ordered Sc0.5Al0.5N [P4/mmm], Hf(Sc), +2% biaxial strain in the (001) plane, 1/8 doping; DFT-PBE; lattice constant a: 3.124 Å; unit cell dimension c: 4.300 Å; average distance from the impurity site to the 6 nearest atoms: 2.177 Å; relative change in mean atomic volume: 0.158 %
orthorhombic Te2W, two-dimensional crystal, layer count 2; PBE+D3(BJ); cleavage energy E_cl: 0.59 J/m^2
SnSe2 (tin selenide) [Fd-3m]; PET-MAD-S 1.6 (machine-learned potential); v_L (polycrystal): 3.494 km/s; shear sound speed (polycrystalline): 1.991 km/s; Debye temperature (elastic): 219.5 K [experiment: SnSe2 (1T, CdI2-type, P-3m1): Debye temperature = 180 K (powder, calorimetric, low-temperature heat capacity)]
chalcopyrite AlCuSe2, Cl(Se), 1/16 substitution; DFT-r2SCAN; lattice constant a: 5.641 Å; unit cell dimension c: 11.01 Å; average distance from the impurity site to the 4 nearest atoms: 3.016 Å; relative change in mean atomic volume: 1.373 %
SrMn2As2 [P-3m1], under -1.6% of biaxial strain in the (0001) plane (on the ordered crystal's own axes); DFT (LDA); density of states within about 0.4 eV of the Fermi energy: 0.436 states/eV per atom; highest spin moment of any atom: 3.326 μ_B [experiment: SrMn2As2 (P-3m1): ordered moment = 3.6 μB (for Mn, give or take 0.2, at 5 K, by neutron diffraction, on a single crystal)]
β-NaFeO2-type MgN2Si, (010) facet, film thickness 6.5 Å; PET-OMat-S+D3(BJ) (machine-learned potential); specific surface energy: 2.41 J/m^2
ordered Sn0.5Si0.5HfO4 [Imm2], Va(Hf) (q = 0) (site 1 of 2), simulation box of 24 atoms; DFT-PBEsol; mean outward relaxation of the nearest neighbours around the defect: 0.147 Å; largest host-atom relaxation distance: 0.235 Å
alpha-CsCl [Pm-3m], neutral F interstitial, 32-atom cell; DFT-PBEsol; largest host-atom relaxation distance: 0.413 Å
Hf2TiC3 (hafnium titanium carbide) [I4/mmm], (110) facet, film thickness 6.8 Å; DFT-r2SCAN; work function Φ: 3.96 eV
ordered In0.4Ga0.6P0.4Sb0.6 [Imm2]; DFT-r2SCAN; ΔH_f: -0.28 eV atom⁻¹
W3MoS4Te4 [Pm], neutral S vacancy (site 4 of 4), 24-atom cell, from the pure elements; PET-OMat-S (machine-learned potential) (remark: doubtful: it includes the strain energy of another functional's geometry); ΔE_f: 2.75 eV
GeSiO4 [P-421m]; DFT-r2SCAN; calculated largest eigenvalue gap in the neighborhood of the Fermi level: 3.757 eV; calculated gap between the highest occupied and lowest unoccupied levels: 3.757 eV
SnGeSi2O8 [Pm], Al substituting for Si (site 1 of 2), 12.5% Al; DFT-PBEsol; calculated largest eigenvalue gap in the neighborhood of the Fermi level: 2.312 eV; calculated gap between the highest occupied and lowest unoccupied levels: 0.000 eV
ordered Hf0.5Ti0.5Si [Pmn21], (100) facet, film thickness 3.7 Å; PW91; density of states within about 0.2 eV of the Fermi energy: 0.721 states/eV per atom
Au3AgCu2Sn2 [Pm]; TPSS; density of states within about 0.4 eV of the Fermi energy: 0.276 states/eV per atom
ordered PbS0.5Se0.5 [R-3m], (11-20) facet, film thickness 6.5 Å; DFT-PBEsol; work function Φ: 4.25 eV
InAlS3 (indium aluminum sulfide) [Cm], two-dimensional crystal, layer count 3; r2SCAN+D4 (remark: doubtful); conduction band minimum below the vacuum level: 5.57 eV
C8HfSi7 [Pm]; DFT-PBEsol; lattice constant a: 5.444 Å; b: 3.132 Å; unit cell dimension c: 10.29 Å; β (conventional cell): 90.43 degrees
Ag-Ni-Sn compound Ag2NiSn [Pmn21], (100) facet, film thickness 4.6 Å; vdW-DF-C09 (remark: doubtful); density of states within about 0.2 eV of the Fermi energy: 0.629 states/eV per atom
HfSSe, Va(Se) (q = 0) in a sheet, simulation box of 36 atoms; DFT (LDA); work function Φ: 5.11 eV
KYOS [Pmm2]; DFT-r2SCAN; calculated largest eigenvalue gap in the neighborhood of the Fermi level: 1.994 eV; calculated gap between the highest occupied and lowest unoccupied levels: 1.994 eV
Hg2GeO4 [Fddd], sheet, 2 layers; DFT (LDA); ionization potential (IP): 7.13 eV
GaAl2As3 [Imm2], neutral As vacancy (next to 2 Al and 2 Ga), 30-atom cell, from the pure elements; PBE+D3(BJ) (remark: doubtful: it includes the strain energy of another functional's geometry); ΔE_f: 3.79 eV
SnO (tin oxide), Sb(Sn) in a sheet, 5.56% Sb doping; DFT-PBEsol; thickness d from the bottommost to the topmost atom: 2.434 Å; average distance from the impurity site to the 4 nearest atoms: 2.132 Å; relative change in area per atom: -0.530 %
InP (indium phosphide), (110) facet, film thickness 16.9 Å; DFT-PBE; calculated band gap: 0.88 eV [experiment: bulk InP (F-43m): band gap = 1.35 eV (300 K)]
ClCuTe2 [P21/c], two-dimensional crystal, layer count 3; PBE+D3(BJ); ionization potential (IP): 5.02 eV
C54 Si2Ti [Fddd]; revPBE (remark: doubtful: it includes the strain energy of another functional's geometry); ΔH_f: -0.51 eV atom⁻¹ [experiment: formation enthalpy = -42.9 kcal/mol (orthorhombic)]
Pt-Cd-Sn compound Pt2CdSn [P-6m2], Va(Sn) (q = 0), simulation box of 32 atoms; DFT-PBE; density of states within about 0.4 eV of the Fermi energy: 0.349 states/eV per atom
wurtzite CdS, (10-10) facet, film thickness 10.9 Å; DFT-r2SCAN (remark: doubtful: it includes the strain energy of another functional's geometry); specific surface energy: 0.42 J/m^2
Mg3P2 [Pn-3m], (111) surface, 6.9 Å film; DFT-r2SCAN; nearest-neighbor distance averaged over all atoms: 2.505 Å; separation of the film's two opposite outermost atomic planes: 4.617 Å; shortest nearest-neighbor distance: 2.447 Å
B3PSb2 [P3m1], neutral Sb vacancy (site 1 of 2), under +1% of biaxial strain in the (0001) plane ({111} on the underlying cubic axes), 54-atom cell; DFT-PBEsol; mean outward relaxation of the nearest neighbours around the defect: 0.037 Å; largest host-atom relaxation distance: 0.221 Å
tetragonal HfO2, (100) facet, film thickness 5.4 Å; DFT-r2SCAN (remark: doubtful: it includes the strain energy of another functional's geometry); specific surface energy: 2.09 J/m^2